C11H10O2 (P21): calculated and measured properties

Volume. Calculations give 8.81 Å³/atom with r2SCAN+rVV10. In the lab it is 9.47 Å³/atom (290 K, diffraction).